First-principles data

4Hb-TaSe2, +1.2% (10-10) biaxial strain by r2SCAN+D3(BJ) => lattice constant c 25.52 Å, density 8.395 g/cm³, mean distance to the nearest neighbour 2.590 Å, shortest distance from Se to its first shell of neighbours 2.587 Å, longest distance from Se to its first shell of neighbours 2.605 Å, strain normal to the (10-10) plane -0.407 % [experiment: unstrained TaSe2 (2H, P63/mmc): density 8.66 g/cm³; unstrained TaSe2 (4Hb, P63/mmc): a = 3.46, c = 25.188 Å]
FeCo5Ga2 in I4/mmm, +1% uniaxial strain along [100] by DFT (PBEsol) => lattice constant c 11.27 Å, density 8.976 g/cm³, mean distance to the nearest neighbour 2.431 Å, shortest distance from Co to its first shell of neighbours 2.417 Å, longest distance from Co to its first shell of neighbours 2.912 Å, mean transverse strain -0.316 %
B5P2Bi2Sb in R3m, -1.2% biaxial strain in the (11-20) plane by r2SCAN meta-GGA => lattice constant c 43.60 Å, density 6.777 g/cm³, mean distance to the nearest neighbour 2.076 Å, shortest distance from Bi to its first shell of neighbours 2.248 Å, longest distance from Bi to its first shell of neighbours 2.363 Å, strain normal to the (11-20) plane 0.469 %
rhombohedral Mo3Te4 in R-3, +1.6% (11-20) biaxial strain by r2SCAN meta-GGA => lattice constant c 12.09 Å, density 7.051 g/cm³, mean distance to the nearest neighbour 2.716 Å, shortest distance from Te to its first shell of neighbours 2.735 Å, longest distance from Te to its first shell of neighbours 2.928 Å, strain normal to the (11-20) plane -1.574 % [experiment: unstrained Mo3Te4 (R-3): a = 10.179, c = 11.674 Å (293 K, diffraction)]